{"formula": "Pt₂BiSe₃ (platinum bismuth selenide)", "sg": "R3̄m", "case": "substitutional In impurity at the Bi site, 1 out of 4", "xc": "rev-vdW-DF2", "remark": "doubtful: it includes the strain energy of another functional's geometry", "substitutional energy [eV]": -0.62}
{"formula": "wurtzite InAs", "sg": "P6₃mc", "case": "substitutional Se impurity at the In site, 1 out of 18", "observed": "InAs (wurtzite, P63mc): band gap = 0.48 eV (nanostructure, 10 K, polarized photocurrent spectroscopy)", "xc": "HISS", "calculated largest energy gap near the Fermi level [eV]": 0.674, "largest local magnetic moment (spin contribution) [μB]": 0.037}
{"formula": "Bi₅SbSe₂Te₇", "sg": "P1", "case": "substitutional P impurity at the Se site (next to 6 Bi), 1 out of 4", "xc": "HSE06+D3(BJ)", "substitutional energy [eV]": 1.69}
{"formula": "HfGeN2O", "sg": "Cc", "case": "(010) surface, 12.3 Å film", "xc": "r2SCAN", "VBM depth below vacuum [eV]": 4.99}
{"formula": "BaPb3O4", "sg": "Pm", "xc": "SevenNet-l3i5+D3(BJ) (machine-learned potential)", "ΔEf [eV/atom]": -1.54}
{"formula": "MgGa2SiN4", "sg": "I-42m", "case": "(100) surface, 9.1 Å film", "xc": "HSE06", "calculated lowest direct bandgap [eV]": 0.989}
{"formula": "Zr₄TiIn₃ intermetallic", "sg": "I4/mmm", "xc": "HSE06", "calculated energy gap [eV]": 0.00}
{"formula": "L12 TiAl3", "sg": "Pm-3m", "case": "Sn substituting for Ti, 1 in 8", "xc": "r2SCAN", "a [Å]": 3.993, "average nearest-neighbor distance at the 12-coordinate dopant site [Å]": 2.874, "volumetric strain based on volume per atom [%]": 2.787}
{"formula": "FeCoNi₈ intermetallic", "sg": "P4/m", "xc": "PBEsol", "net spin moment [μB per atom]": 0.92}
{"formula": "HfZrSn", "sg": "P4/nmm", "xc": "PBEsol", "V/N [Å^3/atom]": 22.0}
{"formula": "GaSnTe (gallium tin telluride)", "sg": "R3̄m", "case": "nanosheet, 1-layer", "xc": "PET-OMat-S (machine-learned potential)", "remark": "doubtful: it includes the strain energy of another functional's geometry", "ΔEf [eV/atom]": -0.18}
{"formula": "ε-Fe₅Al₈", "case": "substitutional Ge impurity at the Al site (11-fold site), 1 out of 16", "xc": "PBEsol+DMFT", "long-time d-shell moment in the paramagnet (maximum over sites) [μB]": 1.567, "maximum instantaneous local moment of a d shell [μB]": 2.167}
{"formula": "CaTlBr₃ (calcium thallium bromide)", "sg": "P2₁/m", "xc": "LDA", "remark": "doubtful", "mh* (harmonic average over directions) [m_0]": 0.890}
{"formula": "SrSn₂Se₃ (strontium tin selenide)", "sg": "P3̄m1", "case": "(101̄0)-oriented surface, t_film = 11.1 Å", "xc": "GW (G0W0 from r2SCAN)", "calculated lowest direct bandgap [eV]": 1.393}
{"formula": "CuCrGeS₄", "sg": "C2/m", "xc": "r2SCAN", "a [Å]": 12.09, "cell length b [Å]": 7.083, "c-axis lattice parameter [Å]": 6.976}
{"formula": "PdAl₂ intermetallic", "sg": "Fm3̄m", "xc": "rMGGAC", "DOS within ~0.2 eV of EF [states/eV per atom]": 0.369, "⟨vF⟩ [10⁵ m/s]": 11.07}
{"formula": "Mg4VO5", "sg": "I4/m", "case": "(001) surface, 4.2 Å film", "xc": "r2SCAN+D3(BJ)-ATM", "remark": "not the ground state", "net spin moment [μB per atom]": 0.30}
{"formula": "GaBPSb", "sg": "Cm", "case": "Ge substituting for P (next to 1 B), 1 in 6", "xc": "MACE-MPA-0 (machine-learned potential)", "substitutional energy [eV]": 1.05}
{"formula": "Fe₇GaAl₄ intermetallic", "sg": "P3̄m1", "case": "(101̄0)-oriented surface, t_film = 10.5 Å", "xc": "r2SCAN", "DOS within ~0.2 eV of EF [states/eV per atom]": 0.556, "DOS spin polarization near EF [%]": -27.52, "largest local magnetic moment (spin contribution) [μB]": 2.861}
{"formula": "La5Cu4Zn", "sg": "P4/mmm", "case": "(110) surface, 7.6 Å film", "xc": "PBEsol", "surface energy per unit area [J/m2]": 0.92}
{"formula": "Ta₂NbW₁₃ intermetallic", "sg": "Amm2", "xc": "LDA", "remark": "doubtful: it includes the strain energy of another functional's geometry", "ΔEf [eV/atom]": -0.05}
{"formula": "MgAg₅Ga₆ intermetallic", "sg": "C2/m", "case": "neutral Ga-site vacancy (site 2 of 2), 36 atoms per supercell, pure elements as reference", "xc": "r2SCAN+SOC", "remark": "doubtful: it includes the strain energy of another functional's geometry", "ΔEf [eV]": 0.25}
{"formula": "Pb₃Zn₂S₂Te₃", "sg": "Cm", "case": "(010)-oriented surface, t_film = 6.1 Å", "xc": "HISS+SOC", "calculated energy gap [eV]": 0.74}
{"formula": "In2GaP2As", "sg": "P-3m1", "xc": "HSEsol", "calculated energy gap [eV]": 0.00}
{"formula": "PdCo₃SiGe₃", "sg": "Cm", "case": "(010)-oriented surface, t_film = 7.1 Å", "xc": "HSE06", "workfunction [eV]": 4.77}
{"formula": "BaSi4O9", "sg": "P-6c2", "xc": "mBJ", "median of the optical transition energies [eV]": 15.69}
{"formula": "diamond cubic Si", "sg": "Fd-3m", "case": "(311) surface, 6.6 Å film, hydrogen-capped", "xc": "HISS", "VBM depth below vacuum [eV]": 5.96}
{"formula": "InGa₄BAs₆", "sg": "Pm", "xc": "PBEsol", "remark": "doubtful: the cell and its end members may not have kept one structure", "ΔE_mix vs. Pm In₅BAs₆ and Pm Ga₅BAs₆ [meV per atom]": 13.11}
{"formula": "Rb2CaZn2Se4", "sg": "C2/m", "case": "(010) surface, 6.2 Å film", "xc": "LDA", "CBM depth below vacuum [eV]": 3.25}
{"formula": "CaLaZnIn intermetallic", "sg": "F4̄3m", "case": "(110)-oriented surface, t_film = 10.7 Å", "xc": "HISS", "remark": "doubtful: it includes the strain energy of another functional's geometry", "surface energy per unit area [J/m2]": 0.81}
{"formula": "ScHfZr₂N₄ (scandium hafnium zirconium nitride)", "sg": "P2/m", "case": "neutral Hf antisite on the Sc site, 32 atoms per supercell, pure elements as reference", "xc": "PBEsol", "ΔEf [eV]": 0.56}
{"formula": "Sc2Rh4ZnSn", "sg": "R-3m", "xc": "PET-OMat-S (machine-learned potential)", "compression modulus [GPa]": 151}